At the LDA level, Lu₄MnNi₃Si₄ (#11) shows a formation energy of -0.82 eV/atom.
At the r2SCAN level, ScZr₄NbAl₂ (#139) shows a density of 5.70 g/cm³, an energy above competing phases of 49 meV/atom, a cohesive energy of 5.31 eV/atom and a states at Fermi level of 0.82 per eV per atom.
At the PBE level, SnS (#71) shows a magnetic moment of 0.00 μB/atom.
At the r2SCAN level, LuMg₂Rh₄Bi (#166) shows a formation energy of -0.58 eV/atom.
According to r2SCAN, CoNiPt₂ (#123) has a magnetic moment of 0.95 μB/atom.
According to r2SCAN, K2LiBO3 (C2) has a density of 2.53 g/cm³, an energy above competing phases of -14 meV/atom and a cohesive energy of 4.80 eV/atom. Experimentally, it has a density of 2.42 g/cm³ (single crystal, directly measured density).
According to r²SCAN+U, RbFeO₂ (#46) has a density of 4.22 g/cm³.
According to r²SCAN+rVV10, at 300 K with vibrations, LiVF₃ (#155) has a volume at 300 K with vibrations by r2SCAN of 10.72 Å³ per atom.
According to r2SCAN, inverse spinel Mg₂SnO₄ (#74) has a bulk modulus of 147 GPa.
At the HSE06 level, Li₂CdSnS₄ (#31) shows a volume of 22.9 Å³/atom. Experimentally, Li2CdSnS4 (Pmn21) has a volume of 22.48 Å³/atom (296 K, diffraction).
At the r2SCAN level, KCd₄Bi₃ (#166) shows a bulk modulus of 26 GPa.
According to PBE, Li₇O₂Br₃ (#65) has a magnetic moment of 0.00 μB/atom.
At the r²SCAN+U level, Li₄Mn₃O₈ (#22) shows a formation energy of -2.06 eV/atom.
According to r2SCAN, Li₄Ti₃O₈ (#5) has a computed band gap of 3.38 eV.
According to r2SCAN, Ti₄NbAl₃ (#139) (no spin) has a shear modulus of 55 GPa and a Young's modulus of 145 GPa.
At the r²SCAN+rVV10 level, Cs₂MnCrCl₆ (#139) shows a density of 3.71 g/cm³, an energy above competing phases of 14 meV/atom and a cohesive energy of 3.61 eV/atom.
According to PBE, Ca₄Gd₂Mg₃ (#139) has a magnetic moment of 0.00 μB/atom.
At the PBE level, orthorhombic perovskite CsSrCl₃ shows a volume of 36.1 Å³/atom.
According to r2SCAN, BBi₃N (#3) has a volume of 26.1 Å³/atom.
According to r2SCAN, CaYFe₃O₈ (#1) has a formation energy of -2.25 eV/atom.
According to r²SCAN+U+rVV10, Rb₂FeAuCl₆ (#139) has a magnetic moment of 0.00 μB/atom.
According to r²SCAN+rVV10, TlCoMn₃O₈ (#8) has a computed band gap of 0.93 eV.
According to GW (G0W0@r²SCAN), La₂GeI₂ (#166) has a computed band gap of 0.80 eV.
At the HSE06 level, Ba₂MnTeO₆ (#225) shows a magnetic moment of 0.00 μB/atom.
At the r2SCAN level, SrLaVTcO6 (Pc) shows a volume of 12.2 Å³/atom.
At the r²SCAN+rVV10 level, TeSe₂ (#164) shows a magnetic moment of 0.00 μB/atom.
According to r²SCAN0, Al2SiO5 (P21) has a computed least direct gap of 9.29 eV, a density of 3.73 g/cm³ and an energy above competing phases of 8 meV/atom. In the lab, Al2SiO5 (Pnma) shows a band gap of 9.1 eV (single crystal, XPS valence edge plus core-level electron energy loss onset). In the lab, Al2SiO5 (andalusite, Pnnm) shows a density of 3.144 g/cm³ (298 K).
According to r²SCAN+U, Cs2AgNiF6 (P4/mmm) has a computed band gap of 0.17 eV.
According to r²SCAN+U, NaCrTc₂O₆ (#8) has a largest atomic moment of 2.37 μB, a magnetisation of 0.00 T and a lead of parallel spins over the best other order of -138 meV per magnetic atom.
At the r2SCAN level, Pb2MgF6 (Fmm2) shows a density of 7.47 g/cm³, an energy above competing phases of 5 meV/atom and a cohesive energy of 4.39 eV/atom.
At the r²SCAN+U level, LiNiVF₇ (#5) (element: Li) shows an energy above rivals once emptied of Li of 54 meV per atom.
At the r2SCAN level, Li2MgH4 (Imma) shows a formation energy of -0.37 eV/atom.